Lattice constant c: calculated and measured

### HfPt8 (I4/mmm)
| source | value | notes |
|---|---|---|
| measured | 3.955 Å | polycrystal, X-ray diffraction at room temperature |
| r²SCAN | 3.962 Å | calculated |

### Cs3As5O9 (P31m)
| source | value | notes |
|---|---|---|
| measured | 6.026 Å | single crystal, single-crystal X-ray diffraction |
| measured | 6.026 Å | diffraction |
| GGA-PBE | 6.231 Å | calculated |
| GGA-PBEsol | 6.077 Å | calculated |

### Sn2Bi2Te5 (P-3m1)
| source | value | notes |
|---|---|---|
| measured | 17.635 Å | powder X-ray diffraction |
| r²SCAN+rVV10 | 17.81 Å | calculated |

### AgScO2 (R-3m)
| source | value | notes |
|---|---|---|
| measured | 18.538 Å | 3-layer polytype, powder |
| GGA-PBEsol | 17.32 Å | calculated |
| LDA | 16.61 Å | calculated |

### PrNi2B2C (I4/mmm)
| source | value | notes |
|---|---|---|
| measured | 9.989 Å | tetragonal body-centred borocarbide, single crystal, single-crystal X-ray diffraction |
| measured | 10.036 Å | diffraction |
| GGA-PBEsol | 10.07 Å | calculated |

### ThCo3 (R-3m)
| source | value | notes |
|---|---|---|
| measured | 24.54 Å | rhombohedral |
| measured | 24.64 Å | PuNi3 type |
| GGA-PBEsol | 24.49 Å | calculated |

### ErRu2Si2 (I4/mmm)
| source | value | notes |
|---|---|---|
| measured | 9.813 Å | diffraction |
| GGA-PBEsol | 9.492 Å | calculated |

### Fe5Si3 (P63/mcm)
| source | value | notes |
|---|---|---|
| measured | 4.717 Å | Mn5Si3 type |
| measured | 4.7 Å | D8_8 |
| measured | 4.716 Å | Mn5Si3 type |
| GGA-PBE | 4.678 Å | calculated |
| GGA-PBEsol | 4.621 Å | calculated |
| r²SCAN | 4.661 Å | calculated |

### HgAl2S4 (I-4)
| source | value | notes |
|---|---|---|
| measured | 10.26 Å | - |
| measured | 10.24 Å | tetragonal, chalcopyrite type |
| measured | 10.2 Å | - |
| measured | 10.192 Å | tetragonal, chalcopyrite type |
| GGA-PBEsol | 10.21 Å | calculated |
| r²SCAN | 10.23 Å | calculated |

### SrAuSi3 (I4mm)
| source | value | notes |
|---|---|---|
| measured | 9.947 Å | - |
| GGA-PBE | 9.963 Å | calculated |
| HSE | 9.998 Å | calculated |
| PBE0 | 9.999 Å | calculated |
| LDA | 9.767 Å | calculated |
| r²SCAN | 9.936 Å | calculated |

### Sr2Ti2Bi2OF2 (I4/mmm)
| source | value | notes |
|---|---|---|
| measured | 21.37 Å | - |
| r²SCAN | 21.61 Å | calculated |

### Ba2UCuO6 (I4/mmm)
| source | value | notes |
|---|---|---|
| measured | 8.842 Å | - |
| GGA-PBEsol | 8.869 Å | calculated |